First-principles data

Crystal; Symmetry; System; Method; Remark; Result; measured
LaTi2Zn; P4mm, tetragonal; -; GGA-PBEsol; -; θD^el 301.1 K; -
MnCuGa; P63/mmc, hexagonal; +2.4% biaxial strain in the (11-20) plane, other dimensions held; HSEsol; -; "density of states within about 0.2 eV of the Fermi energy 0.312 states/eV per atom; spin polarization near the Fermi level -28.66 %; max. atomic spin moment ms 4.239 Bohr magnetons"; -
Ca2SnF8; C2/m, monoclinic; +0.75% shear strain between [010] and [001]; r²SCAN; -; "total energy per atom referenced to zero strain 0.040 meV atom⁻¹; τ_shear 0.120 GPa"; -
ZrRu2Sn; Fm-3m; +0.5% biaxial strain in the (001) plane; MACE-MPA-0 (machine-learned potential); without LO-TO splitting; maximum zone-center phonon frequency (no LO-TO splitting) 211 1/cm; -
Cu2CrAlO4; C2/m, monoclinic; -; GGA-PBEsol; -; conduction-band effective mass 1.14 m₀; -
In3B2P3As2; Imm2; -; PBEsol+D3(BJ); -; V/N 19.9 A^3/atom; -
double perovskite CaHe2ZrF6; -; -; HSE06+BSE; -; "binding energy E_bind of the lowest momentum-direct exciton 3.632 eV; lowest dipole-allowed exciton energy 6.365 eV; n(589 nm) with excitonic effects 1.477"; -
KLaO2; P63/mmc, hexagonal; -; HSE; -; computed electronic band gap 5.24 eV; -
CuAu2AsS4; I-42m, tetragonal; -; HSE; -; V/N 20.9 A^3/atom; -
L12 Fe3Ga; Pm-3m, cubic; +2% biaxial strain in the (001) plane; LAK; -; "density of states within about 0.2 eV of the Fermi energy 0.611 states/eV per atom; mean carrier speed at the Fermi energy 3.794 10⁵ m/s; spin polarization near the Fermi level -46.02 %; max. atomic spin moment ms 2.848 Bohr magnetons; total energy per atom referenced to zero strain -0.394 meV atom⁻¹; ⟨σ∥⟩ (tension positive) -0.436 GPa"; unstrained Fe3Ga (Fm-3m): ordered moment 2.5 μB (for Fe)
GaBrI2; C2/m, monoclinic; at 3 GPa; LDA; -; computed minimum direct energy gap 1.891 eV; -
IrCu2Ga; P4/mmm, tetragonal; -; GGA-PBEsol; "doubtful: differences from other cells or methods may come from unequal k-meshes, smearings or other settings; without LO-TO splitting"; maximum zone-center phonon frequency (no LO-TO splitting) 240 1/cm; -
Mn2N; P63/mmc, hexagonal; +2.4% biaxial strain in the (0001) plane; HSE12s; -; "density of states within about 0.2 eV of the Fermi energy 0.308 states/eV per atom; total energy per atom referenced to zero strain 15.94 meV atom⁻¹; ⟨σ∥⟩ (tension positive) 11.18 GPa"; -
Ba2SrZn2; P-3m1, trigonal; -; MACE-MPA-0 (machine-learned potential); -; "single-crystal elastic constant C44 12.62 GPa; Voigt-Reuss-Hill Poisson ratio ν_VRH 0.265; longitudinal sound speed in the polycrystalline material 2.826 km s⁻¹; polycrystalline transverse sound velocity 1.598 km s⁻¹; θD^el 156.1 K"; -
Ta2RhRu; P4/mmm, tetragonal; -; r²SCAN; -; V/N 15.8 A^3/atom; -
MnFe2Co; R-3m, rhombohedral; -; MEAM (force field); -; "G_VRH 53.49 GPa; Young's modulus E in the Hill approximation 145.7 GPa; single-crystal elastic constant C11 263.2 GPa; single-crystal elastic constant C12 134.2 GPa; single-crystal elastic constant C13 121.9 GPa; single-crystal elastic constant C33 305.0 GPa"; -
ordered In0.4Al0.6As0.4Sb0.6; Imm2, orthorhombic; -; GGA-PBEsol; -; enthalpy of formation -0.16 eV/atom; -
Cu2SnGeTe4; Fmm2; on the lattice of Na2SnGeTe4; GGA-PBEsol; -; frequency of the lowest Γ-point optical mode (negative values denote imaginary frequencies) -84.93 1/cm; -
Mo2Ge; P4/nmm, tetragonal; -; r2SCAN+SOC; -; enthalpy of formation 0.04 eV/atom; -
ZrTiMoN3; Imm2; -; AM05; -; density of states within about 0.2 eV of the Fermi energy 0.433 states/eV per atom; -
ordered In0.75Ga0.25N; I-42m, tetragonal; -; PET-OMat-S (machine-learned potential); -; "Tr(κL)/3 at 300 K 57.97 W m-1 K-1; κL (⊥ c, 300 K) 59.35 W m-1 K-1; c-axis phonon thermal conductivity κph at T = 300 K 55.20 W m-1 K-1; average lattice thermal conductivity of the isotopically pure crystal at 300 K 59.17 W m-1 K-1"; -
Co4GaAl2Sn; Pmmm; -; r²SCAN; -; "calculated density 8.005 g/cm³; ⟨dNN⟩ 2.471 Å; unit-cell parameter a 2.948 Å; cell length b 4.105 Å; cell length c 8.196 Å; average distance between Al and its 8 nearest neighbours 2.526 Å"; -
ordered Sn0.2Ge0.7Si0.1; Cm, monoclinic; -; GGA-PBEsol; -; density of states within about 0.4 eV of the Fermi energy 0.066 states/eV per atom; -
Ca2CuAl7; P4mm; -; GGA-PBEsol; -; electron-phonon resistivity at 300 K 13.0 uOhm cm; -